First-principles data

distorted-rutile niobium dioxide in I4₁/a by DFT (r2SCAN) → incompressibility 237 GPa [expt.: bulk modulus = 235 GPa]
Fr₂Te in Fm3̄m by r2SCAN+rVV10 → incompressibility 12 GPa
Ti₇B₁₀C₂ in P6̄m2 by DFT (r2SCAN) → incompressibility 258 GPa
Ba₄Ti₃TaO₁₂ in P4/mmm by DFT (r2SCAN) → incompressibility 179 GPa
SrCoRh in P4/nmm by DFT (r2SCAN) → incompressibility 51 GPa
(NO₂)Zr₂(PO₄)F₆ in I4₁md by DFT (r2SCAN) → incompressibility 36 GPa
molybdenum monoboride (MoB) in Fm3̄m by DFT (r2SCAN) → incompressibility 286 GPa [expt.: MoB (I41/amd): bulk modulus = 311 GPa (powder, angle-dispersive X-ray diffraction in a diamond anvil cell)]
Co₅Pt in R32 by DFT (r2SCAN) → incompressibility 223 GPa
Ba3B19O7 in Pmn21 by DFT (r2SCAN) → incompressibility 151 GPa
Ti₂Fe₃Sb in P3̄m1 by DFT (r2SCAN) → incompressibility 99 GPa
K₂Mn₇Fe₄O₂₀(OH)₂ in C2/m by r2SCAN+U → incompressibility 138 GPa
CdZnGe₂As₄ in I4̄ by DFT (r2SCAN) → incompressibility 65 GPa
Zr₃TaS₈ in R3̄m by r2SCAN+rVV10 → incompressibility 40 GPa
Nb₂V₄O₉ in Cc by DFT (r2SCAN) → incompressibility 176 GPa
RbAcTe₂ in Fm3̄m by r2SCAN+rVV10 → incompressibility 42 GPa
Li₂Ni₅MnO₈ in P4₁22 by r2SCAN+U → incompressibility 176 GPa
TcOsB4 in P-6m2 by DFT (r2SCAN) → incompressibility 338 GPa
Na₃AlRu₂Si₂O₁₂ in I4₁/acd by DFT (r2SCAN) → incompressibility 126 GPa
LaAlSi2 in P-3m1 by DFT (r2SCAN) → incompressibility 79 GPa
Mn₃Ni₂Be₂₀Al₅ in Cmc2₁ by DFT (r2SCAN) → incompressibility 132 GPa
MnFe₅ in P6/mmm by DFT (r2SCAN) → incompressibility 120 GPa
HfPtSi in Pnma by DFT (r2SCAN) → incompressibility 206 GPa
rock-salt BaSe in Fm-3m by DFT (r2SCAN) → incompressibility 39 GPa [expt.: bulk modulus = 36 GPa (rock-salt)]
KMn₂F₇ in Cmce by r2SCAN+U → incompressibility 45 GPa
CrReO₄ in C2/m by r2SCAN+U → incompressibility 247 GPa
ScZrFe₄ in F4̄3m by DFT (r2SCAN) → incompressibility 131 GPa
Mn₂Si in Fm3̄m by DFT (r2SCAN) → incompressibility 71 GPa
InAl₂As₃ in Imm2 by DFT (r2SCAN) → incompressibility 69 GPa
CaFe₄V₂O₁₂ in R3m by r2SCAN+U → incompressibility 136 GPa
CsRb₂In₆ in Imma by DFT (r2SCAN) → incompressibility 20 GPa
LBO (lithium triborate) in Pna2₁ by DFT (r2SCAN) → incompressibility 88 GPa
V2NiIn5 in P4/mbm by DFT (r2SCAN) → incompressibility 88 GPa